According to rSCAN, Hf<sub>2</sub>Sn in #139 has a density of states within about 0.2 eV of the Fermi level of 0.448 states/eV per atom and a mean Fermi velocity of 3.519 10⁵ m/s.

At the r2SCAN meta-GGA level, MgCd3S3Se in P3m1 (-2.4% biaxial strain in the (0001) plane) shows a static dielectric constant of 8.2.

At the PBE0 level, BiCrO<sub>3</sub> in #167 (remark: not the ground state) shows a volume of 11.5 Å³/atom. Experiment gives BiCrO3 (C2/c) a volume of 11.79 Å³/atom (130 K, diffraction).

At the LDA (VWN) level, Co<sub>2</sub>TaSi<sub>2</sub> in #139 shows a density of states within about 0.2 eV of the Fermi level of 0.484 states/eV per atom.

According to GGA-PBEsol, Cd6SeS3Te2 in C2 (+3.6% shear strain between [100] and [010]) (remark: without LO-TO splitting) has a highest zone-center phonon of 266 cm-1.

At the HISS level, SnGe<sub>2</sub>SiS<sub>8</sub> in #81 shows a volume of 24.6 Å³/atom.

According to DFT-LDA, InAl5PAs5 in Pmm2 (at 4 GPa) has a calculated smallest direct gap of 1.209 eV.

According to SCAN, In<sub>2</sub>B<sub>2</sub>As<sub>3</sub>Sb in #8 has a density of states within about 0.4 eV of the Fermi level of 0.159 states/eV per atom.

At the r2SCAN meta-GGA level, PtNi<sub>4</sub> in #87 shows a volume of 11.6 Å³/atom.

At the r²SCAN+D3(BJ) level, Rb2AgInCl6 double perovskite shows a lowest optical phonon at the zone centre (negative if imaginary) of -44.25 cm⁻¹, a mean electronic relative permittivity of 3.302, a long-wavelength refractive index (mean over directions) of 1.817 and a birefringence (extraordinary less ordinary index) of 0.000.

At the GGA-PBEsol level, Rb2PdH2 in I4/mmm shows a lowest optical phonon at the zone centre (negative if imaginary) of 45.78 cm⁻¹.

According to GGA-PBEsol, RuPtAgAl3 in Amm2 has a lowest optical phonon at the zone centre (negative if imaginary) of 45.91 cm⁻¹, an electron-phonon coupling constant λ of 0.604 and an electrons' mean free path at 300 K of 3.535 nm.